{"formula": "samarium aluminate (SmAlO3)", "sg": "Pnma, orthorhombic", "observed": "a = 5.29, b = 7.474, c = 5.291 Å (diffraction, on the paper's own axes)", "xc": "vdW-DF-cx", "a-axis length [angstrom]": 5.296, "unit-cell edge length b [angstrom]": 7.473, "cell parameter along the c axis [angstrom]": 5.284}
{"formula": "magnesium silicide (Mg2Si)", "sg": "Fm-3m, cubic", "xc": "r2SCAN+rVV10", "cohesive energy (Ec) [eV per atom]": 3.02}
{"formula": "orthorhombic LaInO3", "sg": "Pnma", "xc": "r2SCAN", "computed smallest direct band-gap energy Eg,dir [eV]": 3.50}
{"formula": "RuB2-type osmium diboride", "observed": "volume = 9.18 Å³/atom (diffraction)", "xc": "LAK", "mean atomic volume [Å3/atom]": 9.3}
{"formula": "LiNbO3-type lithium tantalate", "observed": "formation enthalpy = -1416 kJ/mol, or -2.935 eV/atom (rhombohedral, powder, 298 K, oxide melt solution calorimetry with thermochemical cycle)", "xc": "r2SCAN", "ΔEf [eV per atom]": -2.95}
{"formula": "rocksalt silver fluoride", "sg": "Fm-3m, cubic", "observed": "formation enthalpy = -48.5 kcal/mol (NaCl type, 298 K)", "xc": "vdW-DF-cx", "ΔEf [eV per atom]": -0.89}
{"formula": "TaV2 Laves phase", "sg": "Fd-3m, cubic", "observed": "a = 7.16 Å (MgCu2 type, neutron diffraction)", "xc": "SCAN", "a-axis length [angstrom]": 7.064}
{"formula": "zirconium tetrachloride (ZrCl4)", "sg": "P2/c, monoclinic", "observed": "formation enthalpy = -981.8 kJ/mol", "xc": "vdW-DF-cx", "ΔEf [eV per atom]": -1.97}